DFT results

C7H3F2N (space group P21/m)
functional: r2SCAN+D3(BJ)
volume per atom: 11.3 Å3/atom
observed: volume = 11.80 Å³/atom (172 K, diffraction)

In2WO6 (space group C2/m)
functional: DFT (PBEsol)
volume per atom: 12.4 Å3/atom

Hg7S2Te5 (space group R3m)
functional: DFT (PBEsol)
volume per atom: 31.9 Å3/atom

Ni5Al3 (space group Cmmm)
functional: PET-OMat-S (machine-learned potential)
volume per atom: 11.6 Å3/atom

Rh4CuAl5 (space group P4/mmm), biaxially strained by +1.2% in the (001) plane
functional: PET-OMat-S (machine-learned potential)
volume per atom: 13.6 Å3/atom

C4H5N3O5 (space group P-1)
functional: SevenNet-0+D3(BJ) (machine-learned potential)
volume per atom: 10.1 Å3/atom
observed: volume = 9.84 Å³/atom (170 K, diffraction)

V2Cu (space group Fmmm), biaxially strained by +0.8% in the (001) plane
functional: MACE-MPA-0 (machine-learned potential)
volume per atom: 12.9 Å3/atom

KNa2Au3AsP (space group P1)
functional: DFT (PBEsol)
volume per atom: 23.0 Å3/atom

RbGaHf2O6 (space group P4/mmm)
functional: DFT (PBEsol)
volume per atom: 14.3 Å3/atom

NiPtSe2 (space group Pnnm)
functional: MS-B86bl
volume per atom: 17.0 Å3/atom

Nb3Ru4Sn (space group R-3m)
functional: vdW-DF3-opt2
volume per atom: 15.9 Å3/atom

K4Ca4AsP3 (space group Amm2)
functional: DFT (PBEsol)
volume per atom: 31.0 Å3/atom

RbLi2YCl6 (space group R-3)
functional: r2SCAN meta-GGA
volume per atom: 29.1 Å3/atom

C6HF5O (space group Cc)
functional: r2SCAN+D3(BJ)
volume per atom: 11.0 Å3/atom
observed: volume = 12.02 Å³/atom (292 K, diffraction)

Ag7Pb3 (space group C2/m), at p = 10 GPa
functional: SevenNet-l3i5 (machine-learned potential)
volume per atom: 19.1 Å3/atom

C2ClNO (space group P-1)
functional: r2SCAN+D3(BJ)
volume per atom: 16.8 Å3/atom

HfSnS3Se (space group Pm)
functional: HSE06+D3(BJ)
volume per atom: 22.2 Å3/atom

Ag2B2SSe3 (space group C2), C2 order with 33% unlike pairs
functional: PET-OMat-S (machine-learned potential)
volume per atom: 18.6 Å3/atom

RuIn3 (space group P42/mnm)
functional: DFT (PBEsol)
volume per atom: 22.1 Å3/atom

spinel ZnGa2O4, ε_[001] = -0.8%, uniaxial
functional: GFN1-xTB (tight binding)
volume per atom: 11.7 Å3/atom

Mg2CdZnSe4 (space group Cm)
functional: DFT (PBEsol)
volume per atom: 25.6 Å3/atom

MnCdNi2 (space group I4/mmm)
functional: DFT-LDA
volume per atom: 12.4 Å3/atom

ScPb2PO6 (space group P4/mmm)
functional: PET-OMat-S (machine-learned potential)
volume per atom: 12.4 Å3/atom

Ti2Rh2Co2ZnAl (space group Pmmm)
functional: MACE-MPA-0 (machine-learned potential)
volume per atom: 13.3 Å3/atom

PtLi7 (space group Fm-3m)
functional: SevenNet-l3i5 (machine-learned potential)
volume per atom: 16.2 Å3/atom

NpSe2 (space group P4/nmm)
functional: r2SCAN meta-GGA
volume per atom: 24.1 Å3/atom

CuInSnO4 (space group Imma)
functional: DFT (PBEsol)
volume per atom: 12.9 Å3/atom

LaZnGeI (space group R-3m), biaxially strained by +1.2% in the (0001) plane
functional: r2SCAN+D3(BJ)
volume per atom: 29.5 Å3/atom

Fe3Ir3Co8 (space group Cmmm), ε_[010] = +1.5%, uniaxial
functional: r2SCAN meta-GGA
remark: doubtful
volume per atom: 12.0 Å3/atom

Sc2Nb2Fe2SiGe3 (space group Cm), biaxially strained by -0.75% in the (100) plane
functional: r2SCAN meta-GGA
volume per atom: 15.7 Å3/atom

B2 TiRu (space group Pm-3m)
functional: DFT (PBEsol)
volume per atom: 14.1 Å3/atom
observed: volume = 14.42 Å³/atom (diffraction)

TaAg2Al5 (space group I4/mmm)
functional: r2SCAN meta-GGA
volume per atom: 16.3 Å3/atom